Calculated properties

## MnP-type nickel germanide, uniaxial strain ε = -1.5% along [010]
GGA-PBEsol results
density of electronic states g(E) within roughly 0.2 eV on either side of the Fermi level: 0.306 states/eV per atom
uniaxial tensile stress (negative in compression): -0.849 GPa

## Ag2AsS4Zn in I-42m
r²SCAN+SOC results
density of electronic states g(E) within roughly 0.2 eV on either side of the Fermi level: 0.329 states/eV per atom

## As2Bi2HgIn in Pm
r2SCAN meta-GGA results
density of electronic states g(E) within roughly 0.2 eV on either side of the Fermi level: 0.403 states/eV per atom
G_VRH: 13.19 GPa
isotropic Young's modulus in the Voigt–Reuss–Hill (VRH) scheme: 35.36 GPa
polycrystalline Poisson's ratio ν (Hill average): 0.341
aggregate compressional wave velocity VP: 2.476 km/s
polycrystalline shear wave velocity: 1.217 km/s

## Ag2TiCrS4 in P2/m
GGA-PBEsol results
density of electronic states g(E) within roughly 0.2 eV on either side of the Fermi level: 0.279 states/eV per atom
spin polarization near the Fermi level: -48.24 %
G_VRH: 26.08 GPa
isotropic Young's modulus in the Voigt–Reuss–Hill (VRH) scheme: 70.08 GPa
largest local spin magnetic moment μ_spin: 2.199 Bohr magnetons
polycrystalline Poisson's ratio ν (Hill average): 0.344

## AlMo2Nb in Ama2, lattice parameters set to WMo2Al values
WC results
density of electronic states g(E) within roughly 0.2 eV on either side of the Fermi level: 0.675 states/eV per atom

## fluorite-type nickel disilicide, (001)-plane biaxial strain: +2%, cell clamped out of plane
GGA-PBEsol results
density of electronic states g(E) within roughly 0.2 eV on either side of the Fermi level: 0.307 states/eV per atom
average vF: 6.793 10⁵ m/s
directionally averaged bare plasma frequency: 5.605 eV
basal-plane Drude plasma energy ħω_p: 5.654 eV
ħω_p,c: 5.504 eV
direction-averaged ρλ: 12.59 10⁻¹⁶ Ω m²
measured: unstrained NiSi2 (Fm-3m): plasma energy = 4.6 eV (Drude fit to optical constants); unstrained NiSi2 (Fm-3m): plasma energy = 4.6 eV

## PtSn2 in Pnnm
LAK results
density of electronic states g(E) within roughly 0.2 eV on either side of the Fermi level: 0.467 states/eV per atom

## C2Hf3N in P-3m1
rev-vdW-DF2 results
density of electronic states g(E) within roughly 0.2 eV on either side of the Fermi level: 0.157 states/eV per atom

## AuHfMoZr in F-43m
BEEF-vdW results
density of electronic states g(E) within roughly 0.2 eV on either side of the Fermi level: 0.783 states/eV per atom
average vF: 4.207 10⁵ m/s
G_VRH: 51.89 GPa
isotropic Young's modulus in the Voigt–Reuss–Hill (VRH) scheme: 139.5 GPa
stiffness matrix element C11: 197.8 GPa
stiffness matrix element C12: 125.4 GPa

## ThCr2Si2-type Co2LaP2
AM05 results
density of electronic states g(E) within roughly 0.2 eV on either side of the Fermi level: 0.750 states/eV per atom
spin polarization near the Fermi level: 31.95 %
largest local spin magnetic moment μ_spin: 0.448 Bohr magnetons
measured: ordered moment = 0.4 μB (tetragonal, for Co)

## CuGa2Ir in Fm-3m, lattice parameters set to LiIrGa2 values
GGA-PBEsol results
density of electronic states g(E) within roughly 0.2 eV on either side of the Fermi level: 0.405 states/eV per atom
average vF: 7.766 10⁵ m/s

## Pt2ScZn3 in P6/mmm, (0001)-plane biaxial strain: +0.5%
N12 results
density of electronic states g(E) within roughly 0.2 eV on either side of the Fermi level: 0.579 states/eV per atom
energy difference ΔE with respect to the unstrained lattice: 0.456 meV per atom
direction-averaged in-plane stress σip (positive for tension): 1.101 GPa